First-principles data

| formula | space group | case | functional | remark | result | experimental value |
|---|---|---|---|---|---|---|
| BaSe3 | Cmcm | S substituting for Se (4-fold site), 8.33% S | HISS | - | calculated widest gap near the Fermi level 1.599 eV; calculated gap between filled and empty levels 1.599 eV | undoped BaSe3 (P-421m): band gap 1.6 eV (powder, optical absorption edge) |
| AgGaP2S6 | C2 | sheet, 1 layer | rVV10 | - | ionization potential 5.99 eV | - |
| Sr$_{2}$Pd$_{2}$Ga | Immm, no. 71 | (100) slab, t$_{film}$ = 6.5 Å | DFT (r2SCAN) | - | surface energy 0.77 J/m² | - |
| In$_{2}$Ga$_{5}$P$_{7}$ | Cm, no. 8 | tin-on-indium substitution (Sn$_\text{In}$) (site 2 of 2), 1 out of 4 | WC | - | calculated widest gap near the Fermi level 1.081 eV; calculated gap between filled and empty levels 0.000 eV | - |
| AgCu$_{7}$ | - | (100) slab, around 7 angstroms thick, outermost silver swapped out for nickel | DFT (r2SCAN) | doubtful | density of states within about 0.2 eV of the Fermi level 0.347 states/eV per atom | - |
| LaRh$_{2}$CoGa$_{4}$ | R-3m, no. 166 | neutral rhodium self-interstitial (Rh$_\text{i}$), supercell size: 32 atoms | hybrid DFT (HSE06) | - | density of states within about 0.4 eV of the Fermi level 0.346 states/eV per atom | - |
| In$_{2}$CuAu$_{3}$Sn$_{3}$ | P3m1, no. 156 | neutral gold on the indium site (Au$_\text{In}$) (4-fold site), supercell size: 36 atoms | r2SCAN+SOC | - | density of states within about 0.4 eV of the Fermi level 0.344 states/eV per atom | - |
| ZrGe | Pnma | (001) surface, 10.7 Å film | hybrid DFT (HSE06) | - | calculated band gap 0.00 eV | bulk ZrGe (Pnma): band gap 0 eV (metallic, no gap) |